Calculated properties

Formula  Symmetry  observed  Functional  Remark  Result
C14 VBe2  P6_3/mmc  -  r2SCAN meta-GGA  the magnetic order is undecided  largest atomic moment 0.71 μB; magnetisation 0.00 T; size of the spin polarisation at Fermi level 0.00 %; lead of parallel spins over the best other order 0.0 meV per magnetic atom
molybdenum iron boride (Mo4FeB3)  I4/mcm  -  r2SCAN meta-GGA  -  largest atomic moment 2.31 μB; magnetisation 0.00 T; size of the spin polarisation at Fermi level 0.00 %; lead of parallel spins over the best other order -29 meV per magnetic atom
Mn-Co-Ru compound Mn6CoRu  Cmmm  -  r2SCAN meta-GGA  -  largest atomic moment 3.64 μB; magnetisation 0.96 T; size of the spin polarisation at Fermi level 3 %; lead of parallel spins over the best other order -286 meV per magnetic atom
tungsten manganese silicide (W2Mn3Si)  P6_3/mmc  -  r2SCAN meta-GGA  -  largest atomic moment 1.90 μB; magnetisation 0.00 T; size of the spin polarisation at Fermi level 0.00 %; lead of parallel spins over the best other order -23 meV per magnetic atom
La3CuGe3  Imm2  -  r2SCAN meta-GGA  -  largest atomic moment 0.20 μB; magnetisation 0.00 T; size of the spin polarisation at Fermi level 0.00 %; lead of parallel spins over the best other order -4 meV per magnetic atom
La-Pb compound La3Pb  Pm-3m  -  r2SCAN meta-GGA  the magnetic order is undecided  largest atomic moment 0.24 μB; magnetisation 0.10 T; size of the spin polarisation at Fermi level 15 %; lead of parallel spins over the best other order 3 meV per magnetic atom
Ta-Co-Ga compound TaCo4Ga3  I4/mmm  -  r2SCAN meta-GGA  -  largest atomic moment 0.84 μB; magnetisation 0.317 T; size of the spin polarisation at Fermi level 11 %; lead of parallel spins over the best other order 8 meV per magnetic atom
Hf-Zr-Ti compound Hf2Zr2Ti  Cmcm  -  r2SCAN meta-GGA  -  largest atomic moment 0.68 μB; magnetisation 0.00 T; size of the spin polarisation at Fermi level 0.00 %; lead of parallel spins over the best other order -9 meV per magnetic atom
full-Heusler Co2FeSi  -  ordered moment 2.6 μB (L2_1 full Heusler, for Fe, 300 K, XMCD at L2), saturation magnetisation 1.508 T (L21)  r2SCAN meta-GGA  -  largest atomic moment 3.10 μB; magnetisation 1.588 T; size of the spin polarisation at Fermi level 70 %
barium iridium oxide (Ba2IrO4)  I4/mmm  ordered moment 0.34 μB (for Ir, muon spin rotation)  r2SCAN meta-GGA  the magnetic order is undecided  largest atomic moment 0.40 μB; magnetisation 0.09 T; size of the spin polarisation at Fermi level 35 %; lead of parallel spins over the best other order 1 meV per magnetic atom
Sr3MgO  Pm-3m  -  r2SCAN meta-GGA  the magnetic order is undecided  largest atomic moment 0.08 μB; magnetisation 0.03 T; size of the spin polarisation at Fermi level 12 %
titanium chromium carbide (TiCrC2)  R-3m  -  r2SCAN meta-GGA  the magnetic order is undecided  largest atomic moment 1.77 μB; magnetisation 0.55 T; size of the spin polarisation at Fermi level 70 %; lead of parallel spins over the best other order 1 meV per magnetic atom
Fe-Ir compound Fe5Ir3  Cmmm  -  r2SCAN meta-GGA  -  largest atomic moment 3.28 μB; magnetisation 2.04 T; size of the spin polarisation at Fermi level 37 %; lead of parallel spins over the best other order 115 meV per magnetic atom
chromium iridium oxide (CrIrO4)  I4_1md  -  r2SCAN meta-GGA  the magnetic order is undecided  largest atomic moment 2.01 μB; magnetisation 0.21 T; size of the spin polarisation at Fermi level 1 %; lead of parallel spins over the best other order 2 meV per magnetic atom
CrNi8  I4/mmm  CrNi8 (alloy, Fm-3m): saturation moment per atom 0.0415 μB (5 K, SQUID magnetometry)  r2SCAN+rVV10  -  largest atomic moment 2.32 μB; magnetisation 0.87 T; size of the spin polarisation at Fermi level 6 %; lead of parallel spins over the best other order 27 meV per magnetic atom
Heusler Co2TaGa  -  -  r2SCAN meta-GGA  -  largest atomic moment 1.16 μB; magnetisation 0.45 T; size of the spin polarisation at Fermi level 100 %; lead of parallel spins over the best other order 130 meV per magnetic atom